L12 ScPt3 [No. 221] by SevenNet-0 (machine-learned potential) => V/N 16.1 Å³ per atom; vs experiment: volume = 15.45 Å³/atom (diffraction)
SnPtTe4 [No. 10], -2.4% uniaxial deformation along [010] by DFT (PBE) => near-Fermi-level density of states (DOS, window half-width ≈ 0.2 eV) 0.338 states/eV per atom, strain energy per atom 3.762 meV atom⁻¹, applied uniaxial stress (σ > 0 for tension) -1.671 GPa
HfGeTi2O8 [P2], +2.4% biaxial strain in the (001) plane by DFT (PBEsol) => V/N 12.0 Å³ per atom
In3Ga2N4As [No. 44] by GFN1-xTB (tight binding) => lowest zone-centre optic mode frequency (negative when imaginary) 18.76 cm^-1
Lu2Ge2O7 [No. 227], lattice fixed to that of Lu2Zr2O7 by MACE-MPA-0 (machine-learned potential) => bulk modulus B 80 GPa
TiSi [Cmmm], -1.5% biaxial strain in the (001) plane by DFT (r2SCAN) => lowest zone-centre optic mode frequency (negative when imaginary) 152.1 cm^-1
Sr2ZrIrO6 [P4/mmm] by SevenNet-0 (machine-learned potential) => isotropic shear modulus μ (Hill approximation) 61.98 GPa, Hill Young's modulus EH 163.7 GPa, elastic stiffness constant C11 263.6 GPa, elastic stiffness constant C12 92.96 GPa, elastic stiffness constant C13 90.42 GPa, elastic stiffness constant C33 294.6 GPa
InAlN2 [No. 156], at a pressure of 4.5 GPa by DFT (PBEsol) (remark: without LO-TO splitting) => highest optical phonon frequency at Γ 734 cm^-1
Pb4S2SeTe [R3m], -3% biaxial strain in the (0001) plane by DFT (PBE) => lattice parameter a 4.249 Å, cell length c 44.28 Å, ρ_calc 7.911 g/cm3, mean NN distance 3.034 Å, shortest bond length from Pb to its first coordination sphere 2.985 Å, longest Pb–X distance (X = first-shell neighbor) 3.227 Å
WMoN2 [No. 156], P3m1 chemical order, 6% hetero-pairs by DFT (PBEsol) => near-Fermi-level density of states (DOS, window half-width ≈ 0.4 eV) 0.368 states/eV per atom, relative energy vs. the P3m1 ordering with 12% heteroatomic pairs 2.850 meV atom⁻¹
Ni2MnGa [Fm-3m] by DFT (PBEsol) => V/N 11.7 Å³ per atom
YVFe11 [Imm2] by DFT (PBE) => total magnetic moment per atom 1.56 μB per atom
CdHg5Te6 [C2], +3% biaxial strain in the (001) plane by GLLB-SC => directional harmonic mean hole mass ⟨1/mh*⟩⁻¹ 0.734 mₑ
WSSe [No. 164] by PBE0@PBE => calculated electronic band gap 1.82 eV; vs experiment: WSSe (P3m1): optical gap = 1.84 eV (film, 1 layer, photoluminescence band centre)
Pt2PdNiSi4 [No. 6], sheared by +2.4% between the [100] and [010] axes by DFT (PBEsol) => near-Fermi-level density of states (DOS, window half-width ≈ 0.2 eV) 0.260 states/eV per atom, strain energy per atom 2.043 meV atom⁻¹, shear stress 1.968 GPa
BaSrCu2O4 [No. 38], uniaxial ε_[100] = +1.6%, ε⊥ = 0 by DFT (PBE) => near-Fermi-level density of states (DOS, window half-width ≈ 0.2 eV) 0.185 states/eV per atom, strain energy per atom 1.507 meV atom⁻¹, applied uniaxial stress (σ > 0 for tension) 2.461 GPa
bcc Ba by DFT (PBEsol) => V/N 58.0 Å³ per atom; vs experiment: volume = 63.44 Å³/atom (300 K, diffraction)
MnCl2 [P42/nmc], on the lattice of ZnCl2 by SevenNet-0+D3(BJ) (machine-learned potential) => elastic stiffness constant C44 6.55 GPa, Poisson's ratio νH in the Hill approximation 0.418
Rb2Sn2O5 [No. 123] by DFT (PBEsol) => elastic stiffness constant C33 101.8 GPa, elastic stiffness constant C44 34.74 GPa, Poisson's ratio νH in the Hill approximation 0.306
NiSi [No. 59] by PET-MAD-S 1.6 (machine-learned potential) (remark: without LO-TO splitting) => highest optical phonon frequency at Γ 425 cm^-1; vs experiment: NiSi (Pnma): highest zone-centre phonon = 398 cm⁻¹ (film, Raman scattering at room temperature)
VZr3N4 [No. 65], lattice fixed to that of HfZr3N4 by DFT (PBE) => total magnetic moment per atom 0.20 μB per atom
WO3 [No. 113], (001) in-plane biaxial strain of +2%, no out-of-plane cell relaxation by PET-OMat-S (machine-learned potential) (remark: doubtful) => strain energy per atom 15.12 meV atom⁻¹, average of the two in-plane principal stresses (tension taken as positive) 7.188 GPa
hcp Hf [P63/mmc] by PET-OMat-S (machine-learned potential) (remark: without LO-TO splitting) => highest optical phonon frequency at Γ 97 cm^-1
PdZnPb8 [No. 21], under biaxial strain of +2.4% in the (010) plane by DFT (PBEsol) (remark: doubtful: the k-mesh, or the interpolation on it, may be too coarse) => near-Fermi-level density of states (DOS, window half-width ≈ 0.2 eV) 0.502 states/eV per atom
MoRu2Co [P4/mmm] by MACE-MPA-0 (machine-learned potential) => elastic stiffness constant C44 169.9 GPa, Poisson's ratio νH in the Hill approximation 0.293, isotropic aggregate VP 6.492 km s⁻¹, S-wave velocity of the polycrystalline material 3.513 km s⁻¹, θD from the mean sound velocity 490.4 K
Hf2SnPtS8 [P2/m], -0.8% uniaxial strain along [100] by PBE+D3(BJ) => V/N 20.9 Å³ per atom
VBrCl [No. 8], -0.5% uniaxial deformation along [100] by PBE+D3(BJ) => V/N 22.2 Å³ per atom
RbYOS [No. 25] by HSE06@PBE => calculated electronic band gap 2.44 eV
Al2PSb [No. 160] by DFT (PBEsol) => lowest zone-centre optic mode frequency (negative when imaginary) 69.22 cm^-1
CoAg2Cu [No. 10], under biaxial strain of +1.6% in the (010) plane by DFT (PBEsol) => total magnetic moment per atom 0.40 μB per atom
ScYAl4N6 [No. 8] by PET-OMat-S (machine-learned potential) => heat of formation -1.50 eV per atom
A-La2O3, (0001) in-plane biaxial strain of -3%, no out-of-plane cell relaxation by DFT (PBEsol) => calculated electronic band gap 3.70 eV; vs experiment: unstrained La2O3 (P-3m1): band gap = 5.7 eV